DFT results

PBE+D3(BJ) run on vanadium platinum telluride (VPtTe4) in P2/m, -2% biaxial strain parallel to (001) finished: longest distance from V to its first shell of neighbours = 2.703 Å, strain normal to the (001) plane = 2.229 %
DFT (PBE) run on magnesium zirconium tantalum oxide (MgZrTa2O8) in Cm, (001)-plane biaxial strain: +3%, cell clamped out of plane finished: mean in-plane stress, positive in tension = 8.832 GPa
HSE03 run on H3 O9 P3 Sc2 in P63/m, (0001)-plane biaxial strain: +3.6%, cell clamped out of plane finished: calculated smallest direct gap = 6.279 eV
DFT (PBE) run on lead mercury telluride (PbHgTe2) in R-3m finished: lowest optical phonon at the zone centre (negative if imaginary) = 35.06 cm⁻¹
MACE-MPA-0+D3(BJ) (machine-learned potential) run on yttrium bismuth telluride (YBiTe3) in R3m, (0001)-plane biaxial strain: +1.6%, cell clamped out of plane finished: energy relative to the unstrained cell = 4.122 meV/atom, mean in-plane stress, positive in tension = 1.209 GPa
DFT (LDA) run on ordered PbSnS1.5Se0.5 in R3m finished: lowest optical phonon at the zone centre (negative if imaginary) = 26.94 cm⁻¹
PET-OMat-S (machine-learned potential) run on M'-type YTaO4, -2% [010] uniaxial strain finished: energy relative to the unstrained cell = 1.780 meV/atom, uniaxial stress, positive in tension = -2.403 GPa
DFT (PBE) run on Ag2Se in Fm-3m finished: lowest optical phonon at the zone centre (negative if imaginary) = 38.89 cm⁻¹
TPSS run on ThReB4 in Cmmm, +2% biaxial strain in the (001) plane finished: calculated band gap = 0.00 eV
HSE06@PBE run on h-BN, +2% biaxial strain parallel to (0001) finished: calculated band gap = 4.64 eV; vs measured: unstrained BN (hexagonal, P63/mmc): band gap 5.95 eV
r2SCANh run on cuprite Cu2O, +2.4% biaxial strain parallel to (111) finished: calculated band gap = 1.50 eV; vs measured: unstrained Cu2O (Pn-3m): band gap 2.17 eV
PW91 run on InAlP2 in P-4m2, -0.8% biaxial strain in the (001) plane finished: volume = 23.6 Å³ per atom
hybrid DFT (HSE06) run on beta-Ge3N4 in P63/m finished: calculated band gap = 3.72 eV
SCAN run on nickel copper arsenide (NiCu3As2) in P-4m2 finished: density of states within about 0.2 eV of the Fermi level = 0.378 states/eV per atom
SevenNet-0 (machine-learned potential) run on sodium chloride (NaCl) (remark: without LO-TO splitting) finished: highest zone-center phonon = 149 cm⁻¹; vs measured: NaCl (Fm-3m): highest zone-centre phonon 164 cm⁻¹ (film, far-infrared transmission)
PBE+D3(BJ) run on C1 O8 Si2 Sn1 in C2, +1.5% biaxial strain parallel to (010) (remark: doubtful) finished: hole mass (harmonic mean over directions) = 3.396 m_e
DFT (PBE) run on vanadium tungsten silicide (VW4Si10) in I4/mmm, 6 GPa finished: volume = 13.1 Å³ per atom
PET-OMAD-S (machine-learned potential) run on titanium platinum silicide (Ti3PtSi4) in Pm, -0.75% biaxial strain parallel to (010) finished: energy relative to the unstrained cell = 0.663 meV/atom, mean in-plane stress, positive in tension = -0.469 GPa
DFT (r2SCAN) run on Pb3ZrTi2O9 in Pm finished: volume = 13.6 Å³ per atom
DFT (PBEsol) run on yttrium scandium oxide (Y3ScO6) in R-3 finished: calculated band gap = 4.56 eV
DFT (PBE) run on TaWTiN3 in Cm, +1% uniaxial strain along [010], other dimensions held finished: energy relative to the unstrained cell = 1.713 meV/atom, uniaxial stress, positive in tension = 6.004 GPa
DFT (PBEsol) run on MoRe3 in Pmm2 finished: lowest optical phonon at the zone centre (negative if imaginary) = 88.90 cm⁻¹
CHGNet 0.3.0 (machine-learned potential) run on Fe6Co5Ni in Cmmm (remark: doubtful: it relaxed to a cell whose proportions differ from the given one's by over 8%) finished: volume = 11.4 Å³ per atom
DFT (PBE) run on NbMoN2 in Pmm2 finished: lowest optical phonon at the zone centre (negative if imaginary) = 189.0 cm⁻¹